Simulation summary

formula, space group, theory, remark, E_f [eV per atom], lab value
Y₂NiCuC, P4/mmm, LDA, -, -0.30, -
Sr₂Ca₂MgCdAs₂Sb₂, Cm, PET-OMat-S (machine-learned potential), -, -0.94, -
Ga₂Se₂S₃, C2/m, rVV10, -, -0.43, -
TlHfS₂Cl, P2₁/m, r²SCAN+SOC, -, -1.53, -
Ga2AlP2Sb, Cm, r2SCAN, -, -0.43, -
Mg₃Zn₃SSe₂Te₃, Pm, MACE-MPA-0 (machine-learned potential), -, -0.82, -
Sc₂Co₃PtAg₂, Fmmm, r2SCAN, -, -0.18, -
Cu₂PbSeTe₂, Cmc2₁, PBEsol, -, -0.08, -
SiSe2, Pa-3, PET-OMat-S (machine-learned potential), doubtful: it includes the strain energy of another functional's geometry, 0.04, "SiSe2 (Ibam): formation enthalpy = -180 kJ/mol (298 K, thermochemical tables)"
AgPtCu₄, F4̄3m, PBEsol, -, 0.02, -
LaScAuSi₂, I4̄m2, PBEsol, -, -0.82, -
NaMoAl₂F₆, Fm3̄m, HSE06, -, -2.00, -
VAuGa, P6̄2m, BEEF-vdW, not the ground state, 0.04, -
AuMg₂GaO₄, I4̄2m, optPBE-vdW, -, -1.97, -
Ca₃PbSe₄, Pmmm, r2SCAN, -, -1.90, -
ZrTi2C, Cmmm, SevenNet-l3i5 (machine-learned potential), -, -0.52, -
AuGa₂AlSb₄, C2/m, LDA, doubtful: it includes the strain energy of another functional's geometry, 0.03, -
Cs2Zn2AsSb, P-6m2, PET-OMat-S (machine-learned potential), -, -0.38, -
Zn₃GaAlO₆, R3m, MACE-MPA-0 (machine-learned potential), -, -1.95, -
Mn2W, C2/m, r2SCAN, doubtful, 0.23, -
Ag2Zn2In2TeSe5, P1, PET-OMAD-S (machine-learned potential), -, -0.42, -
AgCu3Pt2, P3m1, LDA, doubtful: it includes the strain energy of another functional's geometry, -0.04, -
LuCoH6, R-3m, r2SCAN, -, -0.36, -
Ta₄Nb₃, I4/mmm, PBEsol, -, 0.00, -